Calculated properties

NiAuSn$_{2}$ (space group P$\bar{3}$m1, No. 164) by RPBE (remark: doubtful: it includes the strain energy of another functional's geometry) => formation energy from the elements -0.20 eV/atom
CdAlInTe$_{4}$ (space group I$\bar{4}$, No. 82), neutral Va$_{Cd}$ center, 35-atom host supercell by DFT-PBEsol (remark: doubtful) => total magnetic moment per cell 0.000 μB
Cd$_{2}$SSe (space group P3m1, No. 156), (11$\bar{2}$0) facet, 8.4 Å slab by DFT-r2SCAN => specific surface energy 0.35 J/m²
TaW3Mo2 (space group Cm), Zr substituting for Ta, 16.7% Zr by DFT-PBEsol (remark: doubtful: the average over energy may be far from the value at the Fermi level itself, and can even change the other way) => average DOS within approximately ±0.4 eV of the Fermi level 0.466 states/eV per atom
PbSnO$_{2}$ (space group P4mm, No. 99), sheet, number of layers: 3 by r²SCAN+rVV10 (remark: doubtful: the gap is so narrow that the bands may be crossed or inverted) => computed smallest valence-to-conduction band gap at the same k-point 0.134 eV
Ca2Ti2MnO8 (space group C2/m) by DFT-PBEsol => volume per atom 11.8 Å3/atom
AuCuSn$_{2}$ (space group Imm2, No. 44), (010) facet, 5.2 Å slab by DFT-r2SCAN => average DOS within approximately ±0.2 eV of the Fermi level 0.564 states/eV per atom
Li$_{2}$Zn$_{2}$PAs (space group R3m, No. 160), S$_{P}$ center, +1.2% (0001) biaxial strain ({111} of the parent cubic lattice), 1 out of 4 replaced by SevenNet-l3i5 (machine-learned potential) => energy of substitution -0.65 eV
hexagonal Na$_{3}$P (space group P6$_{3}$/mmc, No. 194), (0001) facet, 8.8 Å slab by PET-MAD-S 1.6 (machine-learned potential) => specific surface energy 0.38 J/m²
ZrTiO$_{4}$ (space group P2$_{1}$, No. 4), (001) facet, 15.4 Å slab by RPBE => computed smallest valence-to-conduction band gap at the same k-point 2.626 eV; vs expt.: bulk ZrTiO4 (alloy, Pbcn): band gap 3.65 eV (diffuse reflectance at room temperature)
Sn$_{2}$GeSiO$_{8}$ (space group C2, No. 5), neutral Ge$_{i}$ center, 24-atom host supercell by DFT-PBEsol => computed largest gap near E$_{F}$ 1.532 eV, computed highest occupied to lowest unoccupied eigenvalue gap 1.532 eV
InGaTe$_{2}$ (space group R$\bar{3}$m, No. 166), Cd$_{In}$ center, 1/7 substitution by DFT-PBEsol => average DOS within approximately ±0.4 eV of the Fermi level 0.400 states/eV per atom